Calculated properties

AgMg2Ga (R3m) by PBEsol (remark: without LO-TO splitting) → highest zone-center phonon frequency 257 cm-1
K3RbF4 (Cmmm) by PET-MAD-S 1.6+D3(BJ) (machine-learned potential) → volume 19.3 Å³/atom
Ni2GeO6 (C2/m) by r2SCAN+rVV10 → formation energy -1.19 eV/atom
ZnHg3SSeTe2 (Cm) by AM05 → volume 29.3 Å³/atom
SnGe3Si (Imm2) by r2SCAN → lattice constant a 4.096 Å, lattice constant b 4.101 Å, lattice constant c 29.11 Å, density 4.954 g/cm³, mean distance to the nearest neighbour 2.484 Å
CaZn3Ga (I4mm) by PBEsol → volume 18.3 Å³/atom
zinc-blende AlP (F-43m), -2.4% biaxial strain in the (111) plane by r2SCANh → calculated smallest direct gap 4.413 eV; vs expt.: unstrained AlP (zincblende, F-43m): smallest direct gap = 3.62 eV (300 K, excitonic gap, photoluminescence)
ordered CdS0.75Te0.25 (P-4m2) by HSE06 → calculated smallest direct gap 1.416 eV
ordered Ga0.8Al0.2N (I-4) by optB86b-vdW → calculated smallest direct gap 2.250 eV; vs expt.: Ga0.8Al0.2N (alloy, P63mc): band gap = 3.81 eV (film, photoluminescence peak)
CdHgSSe (Pmm2) by GW (G₀W₀@r2SCAN) → calculated band gap 0.65 eV
rhombohedral tungsten(IV) sulfide, +1% [11-20] uniaxial strain by PET-OMat-S+D3(BJ) (machine-learned potential) → energy relative to the unstrained cell 1.123 meV/atom, uniaxial stress, positive in tension 2.072 GPa
In2GaSb3 (Imm2) by r2SCAN → volume 33.0 Å³/atom
ZrSn2GeO8 (I-4) by AM05 → calculated band gap 2.17 eV
ordered Mg0.25Zn0.75O (P-43m), -3% [001] uniaxial strain by WC → energy relative to the unstrained cell 1.558 meV/atom, uniaxial stress, positive in tension -0.996 GPa
BaPdRhGe2 (I-4m2), on the lattice of BaCoRhGe2 by r2SCAN → resistivity times mean free path, ρλ (along c) 19.13 10⁻¹⁶ Ω m²
CsAu3S2 (P-3m1) by r2SCAN → volume 30.0 Å³/atom; vs expt.: volume = 28.11 Å³/atom (diffraction)
manganese tungsten oxide (P-1), using the CuWO4 cell parameters by r2SCAN (remark: doubtful: two programs disagree under PBEsol) → net magnetic moment 0.83 μB/atom
Ga3AlP2Sb2 (Cmm2), +1.5% [001] uniaxial strain by HSE06 → lowest optical phonon at the zone centre (negative if imaginary) 72.15 cm⁻¹
Zr3MoAu2 (P4/mmm), using the Zr3MoRh2 cell parameters by PBEsol → resistivity times mean free path, ρλ (along c) 12.20 10⁻¹⁶ Ω m²
Ru5Ga (Cmmm) by HSE06 (remark: without LO-TO splitting) → highest zone-center phonon frequency 259 cm-1
NiSnSeS2 (C2/m) by PBEsol+DMFT → largest lasting moment of a d shell in the paramagnet 0.023 μB, largest instantaneous moment of a d shell 0.952 μB
CsRbBi2S4 (C2), strained +3.6% in shear between [100] and [010] by HSE06 → calculated smallest direct gap 2.764 eV, energy relative to the unstrained cell 0.906 meV/atom, shear stress 0.215 GPa
V2PdC (R3m) by PBEsol → lowest optical phonon at the zone centre (negative if imaginary) 109.1 cm⁻¹
SnZn4Se5 (I-4) by PBEsol (remark: without LO-TO splitting) → highest zone-center phonon frequency 214 cm-1